PBE run on PbSnSbCl (#38) finished: electronic density of states near the Fermi level (within about 0.2 eV) = 0.328 states/eV per atom, average v_F = 6.981 10⁵ m/s
r2SCAN run on TiCo2Ni (#123), (100) plane strained biaxially by -1.6% (remark: doubtful) finished: electronic density of states near the Fermi level (within about 0.2 eV) = 0.640 states/eV per atom, average v_F = 2.862 10⁵ m/s, spin polarization near the Fermi level = -86.32 %, max. atomic spin moment m_s = 1.245 μB
PBE run on Co4HfZrSi4 (#65) finished: electronic density of states near the Fermi level (within about 0.2 eV) = 0.543 states/eV per atom
optB88-vdW run on SrZn2N2 (#10), uniaxial strain ∥ [100]: +0.8% finished: electronic density of states near the Fermi level (within about 0.2 eV) = 0.216 states/eV per atom, energy difference ΔE with respect to the unstrained lattice = 0.265 meV atom⁻¹, uniaxial stress (tension positive) = 0.727 GPa
PBE run on fct FePt finished: electronic density of states near the Fermi level (within about 0.2 eV) = 0.623 states/eV per atom, average v_F = 5.315 10⁵ m/s, spin polarization near the Fermi level = -35.66 %, max. atomic spin moment m_s = 2.877 μB; vs lab value: ordered moment 2.8 μB (for Fe, by neutron diffraction, on a bulk sample)
PBEsol run on In3Sb (Pmm2), -3.6% biaxial strain in the (100) plane (remark: doubtful) finished: electronic density of states near the Fermi level (within about 0.2 eV) = 0.552 states/eV per atom, average v_F = 8.135 10⁵ m/s, energy difference ΔE with respect to the unstrained lattice = 16.77 meV atom⁻¹
PBEsol run on NiCuAl4 (P4/mmm), on the lattice of PtCuAl4 finished: electronic density of states near the Fermi level (within about 0.2 eV) = 0.363 states/eV per atom
PBE run on MnS (#194), at a pressure of 20 GPa finished: electronic density of states near the Fermi level (within about 0.2 eV) = 0.423 states/eV per atom, average v_F = 2.809 10⁵ m/s, max. atomic spin moment m_s = 2.231 μB; vs lab value: MnS (Fm-3m) at ambient pressure: ordered moment 4.54 μB (powder, for Mn, 4.2 K, neutron diffraction)
r2SCAN run on NaCl-type HfC, -3% (001) biaxial strain, out-of-plane dimension fixed finished: electronic density of states near the Fermi level (within about 0.2 eV) = 0.121 states/eV per atom
PBEsol run on Cu3Au-type AuAg3 (remark: doubtful) finished: electronic density of states near the Fermi level (within about 0.2 eV) = 0.256 states/eV per atom
r2SCAN run on Li2NiCuO4 (#119) finished: electronic density of states near the Fermi level (within about 0.2 eV) = 0.302 states/eV per atom
PBEsol run on ordered NiSe0.5S0.5 (#187), same cell size and shape as V2SeS finished: electronic density of states near the Fermi level (within about 0.2 eV) = 0.771 states/eV per atom, average v_F = 3.041 10⁵ m/s